First-principles data

Compound  Space group  System  Theory  Result  measured
SiC2  #164  -0.5% biaxial strain in the (0001) plane  GGA-PBEsol  strain energy 0.980 meV/atom; direction-averaged in-plane stress σ_ip (positive for tension) -2.668 GPa  -
Li2BiAsO6  #83  at 6 GPa  GGA-PBE  atomic volume 11.0 Å^3/atom  -
RuCo3GeSi3  #146  +1.6% uniaxial strain along [11-20]  GGA-PBE  net spin moment 0.12 μ_B/atom  -
wurtzite MgS  #186  -  GGA-PBE  atomic volume 23.0 Å^3/atom  MgS (Fm-3m): volume = 17.61 Å³/atom (diffraction)